compound	space group	functional	remark	formation enthalpy [eV/atom]	experiment
GeHf<sub>2</sub>N<sub>4</sub>	Pm	optB88-vdW	-	-1.28	-
La<sub>3</sub>Ge<sub>2</sub>N<sub>3</sub>O<sub>4</sub>	Immm	optB88-vdW	doubtful: it includes the strain energy of another functional's geometry	-2.04	-
Cr<sub>3</sub>Nb<sub>3</sub>Si<sub>2</sub>	R32	MACE-MPA-0 (machine-learned potential)	-	-0.29	-
MgGeSb<sub>2</sub>	Pna2<sub>1</sub>	PET-OMat-S (machine-learned potential)	-	-0.06	-
Pb<sub>4</sub>SSe<sub>2</sub>Te	Cm	DFT (PBEsol)	-	-0.49	-
LiTaO<sub>3</sub> (lithium metatantalate)	R-3c	DFT (PBEsol)	-	-2.75	LiTaO3 (rhombohedral, R3c): formation enthalpy -1416 kJ/mol (powder, 298 K, oxide melt solution calorimetry with thermochemical cycle)
Rb<sub>2</sub>MgC<sub>2</sub>O<sub>6</sub>	R-3m	DFT (PBEsol)	-	-1.96	-
RbCSeF<sub>3</sub>	P2<sub>1</sub>/c	PBE+D3(BJ)	doubtful: it includes the strain energy of another functional's geometry	-1.43	-
SrCaHfZrO<sub>6</sub>	F-43m	revTPSS	doubtful: it includes the strain energy of another functional's geometry	-3.28	-
Ta<sub>2</sub>Al<sub>3</sub>C<sub>4</sub>	P6<sub>3</sub>/mmc	r2SCAN meta-GGA	doubtful: it includes the strain energy of another functional's geometry	-0.41	-
Gd2Mn3Ru	Ama2	PBE+U	-	-0.01	-
Cu6AlGa	Pmm2	optB88-vdW	-	-0.14	-
Nb<sub>2</sub>Ti<sub>6</sub>Si<sub>7</sub>Ge	Pmmm	DFT-LDA	doubtful: it includes the strain energy of another functional's geometry	-0.54	-
GaYP2	P3m1	MACE-MPA-0 (machine-learned potential)	-	-0.63	-
NiPt3Si4	I4mm	MACE-MPA-0 (machine-learned potential)	-	-0.55	-
CrFeP	Pnma	DFT (PBE)	-	-0.61	-